YPd4Si2 (Pnma), (102) surface by r²SCAN -> work function 3.70 eV
orthorhombic Tb₃GaO₆ (Cmc2₁, No. 36) by r²SCAN -> electronic permittivity by r2SCAN 3.90
tetragonal RbInTe₂ (I4/mcm, No. 140) by r²SCAN -> theoretical band gap 1.47 eV
tetragonal Ca₄In₂O (I4₁/amd, No. 141) by r2SCAN+rVV10 -> volume 23.5 Å³/atom
hexagonal BaSm₄Si₃O₁₂Se (P-6, No. 174) by r²SCAN -> density 6.19 g/cm³, energy above competing phases 30 meV/atom [observed: BaSm4Si3O12Se (hexagonal, P63/m): density = 6.287 g/cm³ (single crystal, 153 K, calculated from X-ray cell)]
AlB2-type TaB₂ (P6/mmm, No. 191), (0001) slab, slab: large by the study of adsorption in BEEF-vdW (on RPBE's structures) -> spread of the adsorption energy of O over BEEF-vdW's ensemble 0.31 eV
Li3LuO3 (R-3) by HSE -> theoretical least direct gap 6.29 eV, theoretical band gap with spin-orbit coupling 6.26 eV, density 5.51 g/cm³, energy above competing phases 39 meV/atom
cubic perovskite CaTiO₃ by HSE -> formation energy -3.22 eV/atom [observed: CaTiO3 (Pnma): formation enthalpy = -1661 kJ/mol (298 K, Kubaschewski's thermochemical tables)]